According to DFT (r2SCAN), LiRh2Ge (Fm-3m) has a volume of 13 Å³/atom.
According to DFT-PBE, tetragonal V$_{2}$Be (I4/mmm, #139) has a volume of 12 Å³/atom.
According to DFT (r2SCAN), orthorhombic LiZrCoH$_{5}$ (Imm2, #44) has a volume of 8 Å³/atom.
At the DFT-PBEsol level, orthorhombic LiCaGa (Pnma, #62) shows a volume of 22 Å³/atom.
At the DFT (r2SCAN) level, cubic K$_{2}$Au (Fm$\bar{3}$m, #225) shows a volume of 42 Å³/atom.
At the r2SCAN+rVV10 level, rhombohedral Ca$_{3}$GeSe$_{4}$ (R3m, #160) shows a volume of 26 Å³/atom.
According to DFT (r2SCAN), orthorhombic NaTi$_{2}$N$_{3}$ (Cmcm, #63) has a volume of 12 Å³/atom.
At the DFT (r2SCAN) level, cubic ZnNbF$_{6}$ (Fm$\bar{3}$m, #225) shows a volume of 16 Å³/atom.
At the DFT (r2SCAN) level, rhombohedral Cd$_{2}$SbSe$_{2}$I$_{3}$ (R3m, #160) shows a volume of 33 Å³/atom.
According to r2SCAN+rVV10, marcasite-type ruthenium diarsenide has a volume of 17 Å³/atom. Experimentally, RuAs2 (Pnnm) has a volume of 16.61 Å³/atom (diffraction).
At the DFT (r2SCAN) level, tetragonal ScHf$_{2}$Si$_{2}$ (P4/mbm, #127) shows a volume of 18 Å³/atom.
At the DFT (r2SCAN) level, monoclinic MgBe$_{2}$F$_{6}$ (C2, #5) shows a volume of 13 Å³/atom.
At the r2SCAN+D4 level, trigonal WSb$_{2}$O$_{6}$ (P$\bar{3}$, #147) shows a volume of 17 Å³/atom. When WSb2O6 (P-1) is measured, the volume is 14.04 Å³/atom (295 K, diffraction).
At the r2SCAN+rVV10 level, CdZnSi2Sb4 (I-4) shows a volume of 28 Å³/atom.
According to r2SCAN+rVV10, orthorhombic Pt$_{3}$Pb$_{2}$Se$_{2}$ (Pmmn, #59) has a volume of 22 Å³/atom.
At the r2SCAN+rVV10 level, tetragonal WO$_{2}$F (P4/mmm, #123) (ISPIN = 1) shows a volume of 14 Å³/atom.
At the r2SCAN+rVV10 level, orthorhombic yttrium hydride oxide (Pnma, #62) shows a volume of 12 Å³/atom.
According to r2SCAN+rVV10, orthorhombic CdThSe$_{3}$ (Cmcm, #63) has a volume of 26 Å³/atom.
At the DFT (r2SCAN) level, trigonal CsHg$_{3}$As$_{2}$ (P$\bar{3}$m1, #164) shows a volume of 32 Å³/atom.
According to hybrid DFT (HSE06), orthorhombic SrZn$_{2}$O$_{3}$ (Cmc2$_{1}$, #36) has a volume of 14 Å³/atom.
At the r2SCAN+D3 level, monoclinic bismuth sulfoiodide (C2/m, #12) shows a volume of 32 Å³/atom. Experiment gives BiSI (Pnma) a volume of 29.62 Å³/atom (diffraction).
At the DFT-PBE level, Tc2PdAl2 (I4/mmm) shows a volume of 14 Å³/atom.
According to r2SCAN+rVV10, trigonal PtTeS (P3m1, #156) has a volume of 21 Å³/atom.
According to DFT (r2SCAN), rhombohedral cesium hexafluoroniobate (R$\bar{3}$, #148) has a volume of 18 Å³/atom. In experiments on it, the volume is 18.22 Å³/atom (diffraction).
According to r2SCAN+rVV10, orthorhombic Mg$_{2}$In$_{3}$Te$_{5}$ (Immm, #71) has a volume of 28 Å³/atom.
According to DFT-PBEsol, monoclinic WSiO$_{4}$ (C2/m, #12) has a volume of 9 Å³/atom.
At the r2SCAN+rVV10 level, SrCa4 (P63/mmc) shows a volume of 45 Å³/atom.
At the r2SCAN+rVV10 level, orthorhombic RbHgAuSe$_{2}$ (Pccm, #49) shows a volume of 33 Å³/atom.
At the vdW-DF3-opt2 level, monoclinic mercury(I) monofluorophosphate (Cm, #8) shows a volume of 18 Å³/atom. Measurements on Hg2PO3F (Ibam) find a volume of 17.48 Å³/atom (298 K, diffraction).
According to DFT (r2SCAN), Cs3ScV2O8 (P-3m1) has a volume of 18 Å³/atom.
At the r2SCAN+rVV10 level, triclinic NaLi$_{3}$Zn$_{2}$Cl$_{8}$ (P1, #1) shows a volume of 24 Å³/atom.
At the DFT (r2SCAN) level, tetragonal BaBeCl$_{4}$ (I4$_{1}$/a, #88) shows a volume of 26 Å³/atom.